First-principles data

LuCuS2 (P3m1), (11-20) surface, 7.6 Å film / PBE+D3(BJ) / E_vac − E_CBM 2.95 eV
orthorhombic GaAl2As3 (Imm2), (010) slab, 6.0 Å thick / HSE06@PBE / E_vac − E_VBM 5.54 eV
Sb2SSeTe, V_Se^{×} center in a sheet, supercell size: 35 atoms / HSE06 hybrid DFT (remark: doubtful) / E_vac − E_VBM 5.31 eV
tetragonal yttrium nickel borocarbide (YNi2B2C) (I4/mmm), (100) slab, 7.0 Å thick / DFT (PBEsol) / average distance from each atom to its closest neighbor 1.822 Å / separation of the film's two opposite outermost atomic planes 5.458 Å / separation of the closest pair of atoms 1.457 Å
rhombohedral InGaSe2 (R3m), freestanding sheet, 3L / PBE+D3(BJ) / energy of cleavage 0.31 J/m^2
monoclinic zirconium titanate (ZrTiO4) (P21) / r2SCAN+rVV10 (remark: doubtful: it includes the strain energy of another functional's geometry) / formation energy from the elements -3.58 eV/atom; vs experiment: ZrTiO4 (Pbcn): formation enthalpy = -2024.1 kJ/mol (298 K)
alpha-GeSe (Pnma), sheet, 2 layers / revPBE / E_vac − E_VBM 4.42 eV; vs experiment: GeSe (orthorhombic (GeS-type, Pnma)): ionisation energy = 5.47 eV (photoemission)
vanadium aluminum carbide MAX phase, Vac_C^{×} center, supercell size: 32 atoms / DFT (PBEsol) / density of states N(E) averaged over approximately E_F ± 0.4 eV 0.611 states/eV per atom